Computed values

| Compound | Symmetry | Functional | V/N [A^3/atom] | expt. |
|---|---|---|---|---|
| orthorhombic CdHg<sub>2</sub>TeSe<sub>2</sub> | Cmc2<sub>1</sub>, no. 36 | r²SCAN+rVV10 | 30.7 | - |
| orthorhombic PbCa<sub>3</sub>S<sub>4</sub> | Pmmm, no. 47 | r²SCAN+rVV10 | 23.8 | - |
| rhombohedral In<sub>2</sub>Te<sub>2</sub>S | R3m, no. 160 | r²SCAN+rVV10 | 31.1 | - |
| rhombohedral CuGeAsSe | R3m, no. 160 | r²SCAN | 21.7 | - |
| SrCu4Si2 | Cmmm | r²SCAN | 15.7 | - |
| orthorhombic VAgCaO<sub>4</sub> | Pnma, no. 62 | r²SCAN+U | 13.9 | volume = 13.83 Å³/atom (diffraction) |
| Co8Al | I4/mmm | r²SCAN | 11.1 | - |
| TaV2C2 | R-3m | GGA-PBEsol | 10.9 | - |
| Heusler LiNi2Ge | Fm-3m | r²SCAN | 11.1 | - |
| orthorhombic TiGeTe<sub>4</sub> | Cmc2<sub>1</sub>, no. 36 | vdW-DF3-opt2 | 27.7 | - |
| monoclinic BaLi<sub>3</sub>Ge<sub>2</sub> | C2/m, no. 12 | r²SCAN | 21.2 | - |
| hexagonal Ga<sub>3</sub>Hf<sub>2</sub>C<sub>4</sub> | P6<sub>3</sub>/mmc, no. 194 | r²SCAN | 12.2 | - |